Computed values

| Crystal | Space group | Case | Method | Volume [Å3/atom] | experiment |
|---|---|---|---|---|---|
| AlRu2Mo | Fm-3m | - | PBEsol | 13.9 | - |
| face-centered cubic Pt | - | +2.4% biaxial strain parallel to (001) | LDA | 15.0 | unstrained Pt (Fm-3m): volume = 15.09 Å³/atom (diffraction) |
| L12 AgAu3 | Pm-3m | - | PET-OMAD-S (machine-learned potential) | 16.8 | - |
| Pb3SiO8 | Immm | - | PET-OMAD-S (machine-learned potential) | 12.5 | - |
| cubic ZnS | - | +0.8% biaxial strain parallel to (001) | rev-vdW-DF2 | 19.9 | unstrained ZnS (F-43m): volume = 19.78 Å³/atom (diffraction) |
| α-GeTe | - | -2% biaxial strain parallel to (0001) | r2SCAN | 27.5 | unstrained GeTe (Fm-3m): volume = 27.16 Å³/atom (diffraction) |
| Ni3Sn | P63/mmc | - | SevenNet-0 (machine-learned potential) | 12.9 | volume = 12.89 Å³/atom (diffraction) |
| MgY | R-3m | - | PET-OMAD-S (machine-learned potential) | 26.5 | MgY (Pm-3m): volume = 27.37 Å³/atom (diffraction) |